Simulation summary

When cadmium dichloride [No. 166] is calculated with rev-vdW-DF2, the volume is 25 Å³/atom. Measurements on CdCl2 (R-3m) find a volume of 24.94 Å³/atom (diffraction).
We ran PET-OMAD-S (machine-learned potential) on LaCN2F [No. 11] and found that its volume is 14 Å³/atom.
When ScMnSi [P4/nmm] is calculated with DFT-PBEsol, the volume is 15 Å³/atom.
We ran HSE06+D3 on SnSiS2Se2 [No. 1] and found that its volume is 23 Å³/atom.